* cubic TaCo₂ (Fd3̄m), (001) plane strained biaxially by +1.5%: HSE06 density of states within about 0.2 eV of the Fermi energy 0.642 states/eV per atom, spin polarization P close to the Fermi level -8.32 %, maximum atom-resolved spin moment 2.009 μ_B
* Ta5Mn3 (P4/mmm): vdW-DF3-opt1 V/N 14.9 Å^3/atom
* α-lead dioxide (Pbcn), -2.4% [100] uniaxial strain: BEEF-vdW V/N 14.6 Å^3/atom [observed: unstrained PbO2 (Pbcn): volume = 13.49 Å³/atom (diffraction)]
* hexagonal Y₂TiPd₆ (P6/mmm): PBEsol formation energy per atom -0.49 eV/atom
* monoclinic Ag₂InSeS₂ (Cc), (001) plane strained biaxially by +2%: PBEsol calculated bandgap 0.00 eV
* LaPtSnSi (Cmcm), on the lattice of LaPtGeSi: optB88-vdW density of states within about 0.2 eV of the Fermi energy 0.341 states/eV per atom
* rhombohedral K₂TaNbO₆ (R3m): r2SCAN electron effective mass 0.58 m_0
* tetragonal neptunium tetrabromide (I4₁/amd), +2.25% biaxial strain in (100), no Poisson relaxation: PBEsol (remark: doubtful) density of states within about 0.2 eV of the Fermi energy 1.507 states/eV per atom, spin polarization P close to the Fermi level 100 %
* cubic Ni₂GeS₄ (Fd3̄m): PBEsol lowest zone-center optical phonon frequency (negative if imaginary) 87.17 cm⁻¹
* hexagonal Co₃Ru (P6̄m2): PBEsol net magnetization 0.99 μB per atom
* SrO2 (I4/mmm), at 12 GPa: PBEsol calculated bandgap 2.61 eV
* monoclinic Co₃GaAl₂In (C2/m), -4.5% biaxial strain in (001), no Poisson relaxation: PBEsol density of states within about 0.2 eV of the Fermi energy 0.531 states/eV per atom, spin polarization P close to the Fermi level -1.83 %, maximum atom-resolved spin moment 0.246 μ_B, average in-plane stress (tensile positive) -22.16 GPa
* tetragonal AuZn₈ (I4/mmm): PET-MAD-S 1.6 (machine-learned potential) formation energy per atom -0.06 eV/atom
* trigonal SrMnTeO₆ (P312): r2SCAN elastic-constant Debye temperature T_D 456.5 K
* monoclinic Rh₃Ni₄ (C2/m): r2SCAN a 7.966 angstrom, lattice parameter b 3.657 angstrom, c-axis lattice parameter 5.830 angstrom, density 10.78 g cm⁻³, avg. NN distance r_NN 2.523 angstrom, β angle of the conventional unit cell 99.74 °
* tetragonal BaSrCl₄ (P4/mmm): PBE0 calculated bandgap 7.15 eV